Calculated properties

[DFT-HSE06] rhombohedral perovskite AlLaO₃, under biaxial strain of -1.5% in the (0001) plane: calculated band gap = 5.2 eV; vs experiment: unstrained AlLaO3 (perovskite, R-3c): band gap = 5.6 eV
[M06-SX] c-BAs: calculated band gap = 1.9 eV; vs experiment: band gap = 1.81 eV (cubic)
[DFT-HSE06] ZnAg₂SiS₂TeSe in Cm: calculated band gap = 1.2 eV
[HISS] Co₅IrTa₂ in Amm2: calculated band gap = 0.0 eV
[DD-RSH-CAM] Ag2InBiCl6 in R3: calculated band gap = 4.5 eV
[HSEsol] ε-Ti₂N: calculated band gap = 0.0 eV
[QSGW] Sr2BiSbO6 in R-3: calculated band gap = 4.4 eV
[DFT (LDA)] NbAuLi in Cmme, at 12 GPa: calculated band gap = 0.0 eV
[DFT-HSE06] CaMgAgY in F-43m, +2.4% uniaxial strain along [110]: calculated band gap = 0.0 eV
[DFT-HSE06] BiSrLi in P6₃/mmc: calculated band gap = 1.2 eV
[DFT (LDA)] Ta₂CaO₆ in Imm2: calculated band gap = 2.4 eV; vs experiment: Ta2CaO6 (phase not stated): band gap = 4.0 eV
[DFT-HSE06] B₄P₂AsSb in P4̄m2, uniaxially strained by -3% along [001]: calculated band gap = 1.2 eV
[DFT-HSE06] SiC in P6̄m2, at p = 3 GPa: calculated band gap = 2.2 eV; vs experiment: SiC (4H polytype, P63mc) at ambient pressure: band gap = 3.26 eV
[DFT-HSE06] InZrY₂O in P4/mmm: calculated band gap = 0.0 eV
[DFT-HSE06] Mg4ZnTe5 in R3m: calculated band gap = 2.5 eV
[rVV10] Sb₂O₂Se in P2₁/m: calculated band gap = 1.4 eV